Simulation summary

FeO$_2$H (Pnnm) by PBE → maximum local magnetic moment 3.51 μB, volume magnetization μ$_{0M}$ 0.00 T, Fermi-level spin polarization magnitude 0.0 %, energy gain of the FM state over the most stable alternative spin configuration -60 meV per magnetic atom [observed: FeO2H (α (goethite), Pnma): ordered moment = 4 μB (for Fe); FeO2H (goethite, Pnma): saturation magnetisation = 0.0025 T (weak parasitic ferromagnetism, approximate)]
Co$_2$NiCu$_2$ (R-3m) by r2SCAN → net spin moment 0.00 μB per atom
RhOsO$_4$ (Cmmm) by r2SCAN → maximum local magnetic moment 0.20 μB, volume magnetization μ$_{0M}$ 0.00 T, Fermi-level spin polarization magnitude 0.0 %, energy gain of the FM state over the most stable alternative spin configuration -7.9 meV per magnetic atom
zinc-blende BeS by r2SCAN → incompressibility 97 GPa [observed: bulk modulus = 105 GPa]
YCoN$_2$ (P4/mmm) by r2SCAN (remark: the magnetic order is undecided) → net spin moment 0.00 μB per atom
Cs$_3$PS$_3$ (P2$_1$3) by HSEsol → mean atomic volume 36.4 Å³ per atom
KGd$_5$S$_6$ (C2/m) by r2SCAN → maximum local magnetic moment 7.03 μB, volume magnetization μ$_{0M}$ 0.30 T, Fermi-level spin polarization magnitude 7 %, energy gain of the FM state over the most stable alternative spin configuration -32 meV per magnetic atom
spinel MgV2O4 (Fd-3m) by r2SCAN+rVV10 → mean atomic volume 10.4 Å³ per atom [observed: volume = 10.66 Å³/atom (diffraction)]